DFT results

formula, space group, case, functional, remark, result, experiment
PbF2, Fm-3m, -, DFT (PBEsol), -, longitudinal wave speed c_L in a polycrystal 3.709 km s⁻¹; shear sound speed (polycrystalline) 1.739 km s⁻¹; Debye temperature from elastic constants 226.5 K, "longitudinal speed of sound = 3.431 km/s (fluorite, single crystal, 300 K, Hill average of single-crystal constants, ultrasonic pulse), transverse speed of sound = 1.7 km/s (fluorite, 298 K, Hill average of single-crystal elastic constants, resonance), Debye temperature = 221.2 K (fluorite, single crystal, 300 K, from elastic constants, from Hill average velocities, ultrasonic pulse)"
A15 V3Co, -, -, DFT (r2SCAN), -, density of states within about 0.2 eV of the Fermi energy 0.651 states/eV per atom, -
graphite (C), P63/mmc, +1.5% biaxial strain in the (0001) plane, r2SCAN+rVV10, -, strain energy E_s 14.58 meV atom⁻¹; mean in-plane normal stress in the tension-positive convention 18.03 GPa, -
fcc Ca, -, under 1 GPa pressure, optB88-vdW, -, density of states within about 0.2 eV of the Fermi energy 1.172 states/eV per atom; average band velocity magnitude at E_F 3.098 10⁵ m/s; direction-averaged Drude plasma frequency 3.401 eV; mean ρ_0 × λ over crystal directions 12.99 10⁻¹⁶ Ω m², -
beta-Si3N4, P63/m, started as P63, DFT (PBEsol), -, E_form -1.26 eV atom⁻¹, "formation enthalpy = -828 kJ/mol (powder, 298.15 K, fluorine combustion calorimetry)"
w-AlN, -, under 3 GPa pressure, DFT (PBEsol), -, electron effective mass m* 0.30 m_e, -
zincblende CdTe, "F-43m, #216", -0.5% (110) biaxial strain, r2SCAN+D4, -, theoretical E_gap 1.19 eV, "unstrained CdTe (zinc blende, F-43m): band gap = 1.5 eV"
ε-TaN, "P-62m, #189", under 9 GPa pressure, DFT (PBEsol), -, room-temperature resistivity 9.8 μΩ-cm, "TaN (ε, P-62m) at ambient pressure: resistivity = 128 μΩ cm"
zincblende AlP, "F-43m, #216", +1% [111] uniaxial strain, DFT (PBEsol), -, "minimum optical phonon frequency ω_min at the Γ point (imaginary modes negative) 430.1 cm-1; Tr(κ_L)/3 at room temperature 84.30 W m⁻¹ K⁻¹; phonon thermal conductivity perpendicular to the c-axis at room temperature 85.49 W m⁻¹ K⁻¹; mean phonon thermal conductivity κ_ph at room temperature, excluding phonon-isotope scattering 84.30 W m⁻¹ K⁻¹", "unstrained AlP (sphalerite, F-43m): thermal conductivity = 92 W/(m K) (300 K); unstrained AlP (zincblende, F-43m): thermal conductivity = 90 W/(m K) (298 K)"
B2 YIn, -, -, PET-OMAD-S (machine-learned potential), -, bulk modulus B 59 GPa, -
B1 PbSe, -, under 8 GPa pressure, hybrid DFT (HSE06), "doubtful: the step to a band edge, which was taken from another method's bands, may not hold here", theoretical E_gap 0.00 eV, "PbSe (Fm-3m) at ambient pressure: band gap = 0.28 eV (300 K, direct)"
PtCu3, Pm-3m, at 12 GPa, DFT (PBE), -, volume 12.2 Å³ per atom, -